Tl4ZrTe4 [C2/m, monoclinic], Sb_Te (next to 4 Tl and 2 Zr), 1 in 12 by HSE06 -> computed largest spacing between adjacent energy levels near the Fermi level 0.438 eV, computed E_LUMO − E_HOMO 0.000 eV
Mg4Zn4S7Se [Pm], neutral S vacancy (site 7 of 7), 32-atom cell by PBEsol -> computed largest spacing between adjacent energy levels near the Fermi level 1.342 eV, computed E_LUMO − E_HOMO 1.342 eV
SrCa5Te6 [C2/m, monoclinic], I_Te (site 1 of 2), 1 in 18 by PBEsol -> computed largest spacing between adjacent energy levels near the Fermi level 1.442 eV, computed E_LUMO − E_HOMO 0.000 eV
FrNiBr3 [P63/mmc], neutral Br-on-Ni antisite, 30-atom cell by PBEsol (remark: doubtful) -> computed largest spacing between adjacent energy levels near the Fermi level 0.415 eV, computed E_LUMO − E_HOMO 0.039 eV
Sr2CaMoO6 [P21/c], Mg substituting for Ca, 1 in 4 by RS-DDH -> computed largest spacing between adjacent energy levels near the Fermi level 4.310 eV, computed E_LUMO − E_HOMO 4.310 eV [measured: undoped Sr2CaMoO6 (P21/c): band gap = 2.7 eV (powder, diffuse reflectance)]
Hg3As2Cl2 [P-1, triclinic] by LDA -> computed largest spacing between adjacent energy levels near the Fermi level 0.723 eV, computed E_LUMO − E_HOMO 0.723 eV
RbGeFBr2 [P21/m], Ga substituting for Ge, 1 in 6 by HSE06 -> computed largest spacing between adjacent energy levels near the Fermi level 1.972 eV, computed E_LUMO − E_HOMO 1.972 eV, total magnetization of the cell 1 μ_B, largest on-site spin moment 0.144 μ_B
Cs2LiPO4 [Cmc21], Mg substituting for Li, 1 in 4 by HSE06 -> computed largest spacing between adjacent energy levels near the Fermi level 4.271 eV, computed E_LUMO − E_HOMO 0.960 eV, total magnetization of the cell 1 μ_B, largest on-site spin moment 0.041 μ_B
In2Al5P2As5 [Cm], neutral Al vacancy (site 1 of 5), 42-atom cell by r²SCAN+SOC -> computed largest spacing between adjacent energy levels near the Fermi level 1.292 eV, computed E_LUMO − E_HOMO 0.000 eV
In4PAs2Sb [I-42m], Ti substituting for In, 1 in 16 by HSE06 (remark: doubtful) -> computed largest spacing between adjacent energy levels near the Fermi level 0.837 eV
NaCl-type SnTe, Zr_Sn, 1 in 16 by LDA -> computed largest spacing between adjacent energy levels near the Fermi level 0.354 eV, computed E_LUMO − E_HOMO 0.000 eV [measured: undoped SnTe (NaCl type, Fm-3m): band gap = 0.18 eV (300 K)]
ScAg2CoF7 [Imma, orthorhombic], Ca_Sc, 1 in 4 by HISS (remark: not the ground state) -> computed largest spacing between adjacent energy levels near the Fermi level 3.659 eV, total magnetization of the cell 13 μ_B, largest on-site spin moment 2.915 μ_B